Computed values

At the DFT (r2SCAN) level, LiTaF₆ (#225) shows a formation energy of -3.49 eV/atom.
At the DFT (r2SCAN) level, KRbMg₂Bi₂ (#99) (remark: without LO-TO splitting) shows an ω_max(Γ) of 249 cm⁻¹.
According to DFT (LDA), Na₂Li₂ZrO₄ (#12) (remark: doubtful) has a mh* (harmonic average over directions) of 1.367 m_0.
At the DFT-PBEsol level, YAuNiGe₂ (#119) (lattice parameters set to YCuNiGe₂ values) shows an electron-phonon resistivity at 300 K of 15.5 micro-ohm cm.
At the HSE12s level, InGa₅Sb₆ (#156) (ε_biax = -2% in the (101̄0) plane) shows a calculated minimum direct energy gap of 0.283 eV, a total energy per atom referenced to zero strain of 9.182 meV per atom and an average of the two in-plane principal stresses (tension taken as positive) of -2.571 GPa.
According to DFT (r2SCAN), Hf₂ZrVN₄ (#25) has a calculated bandgap energy of 0.00 eV.
According to DFT (r2SCAN), YCo2Ge2 (I4/mmm) (-3% biaxial strain in the (001) plane) has a density of states N(E) averaged over approximately EF ± 0.2 eV of 0.376 states/eV per atom, a total energy per atom referenced to zero strain of 23.31 meV per atom and an average of the two in-plane principal stresses (tension taken as positive) of -8.453 GPa.
According to DFT-PBEsol, VRuIr₂O₈ (#71) (remark: doubtful) has a formation energy of -1.32 eV/atom.
According to DFT-PBEsol, CaNi3Zn2 (P6/mmm) has a formation energy of -0.27 eV/atom.
According to DFT-PBEsol, Rb₂BeO₂ (#72) has a me* of 0.43 m_0.
According to DFT (r2SCAN), thortveitite (Sc₂Si₂O₇) ((100) in-plane biaxial strain of +3%, no out-of-plane cell relaxation) has a low-frequency dielectric constant of 11.1.
At the optB88-vdW level, wolframite NiWO₄ (remark: not the ground state) shows a maximum local spin moment of 1.561 Bohr magnetons. As measured, it has an ordered moment of 2.25 μB (single crystal, for Ni, single-crystal neutron diffraction).
According to PET-OMat-S (machine-learned potential), Ni₂CuAl (#139) (ε_biax = +1% in the (001) plane) has a volume of 11.6 Å³ per atom.
At the hybrid DFT (HSE06) level, InTaO4 (Cmmm) (+3% shear strain between [010] and [100]) shows a calculated minimum direct energy gap of 4.157 eV.
At the PET-OMat-S+D3(BJ) (machine-learned potential) level, Cs₂SCl₄Br₂ (#139) shows a second-order elastic constant C44 of 10.29 GPa, a ν_VRH of 0.268, a vL (polycrystal) of 2.583 km/s, a transverse sound velocity vt of the polycrystalline aggregate of 1.454 km/s and a θD from the mean sound velocity of 153.1 K.
According to hybrid DFT (HSE06), NbAsP (#2) has a calculated bandgap energy of 0.00 eV.
According to PET-OMat-S (machine-learned potential), Ni3Fe (I4/mmm) has a volume of 11.0 Å³ per atom. Experiment gives Ni3Fe (Pm-3m) a volume of 11.14 Å³/atom (diffraction).
At the PET-OMat-S (machine-learned potential) level, Ba₂Sr₂Ti₂Te₇Se (#1) (remark: doubtful: the cell and its end members may not have kept one structure) shows an enthalpy of mixing ΔH_mix from the P21/m end members BaSrTiSe₄ and BaSrTiTe₄ of -2.616 meV per atom.
According to PET-OMAD-S (machine-learned potential), LiGaSnS₄ (#82) (remark: without LO-TO splitting) has an ω_max(Γ) of 370 cm⁻¹.
According to hybrid DFT (HSE06), KNbO3 (Amm2) (+3.38% shear strain between [001] and [100]) has a calculated bandgap energy of 3.55 eV.
At the DFT-PBEsol level, Hf₂Ti₂O (#123) (under uniaxial strain of +2% in the [110] direction) (remark: without LO-TO splitting) shows an ω_max(Γ) of 502 cm⁻¹.
At the optPBE-vdW level, SnGe2C (Pmm2) shows a volume of 20.1 Å³ per atom.
According to DFT (LDA), MoFe₂Rh (#139) (remark: doubtful: it includes the strain energy of another functional's geometry) has a formation energy of -0.05 eV/atom.
At the hybrid DFT (HSE06) level, Zn3S2Te (I-4m2) (-0.5% uniaxial strain along [001]) shows a calculated minimum direct energy gap of 2.210 eV.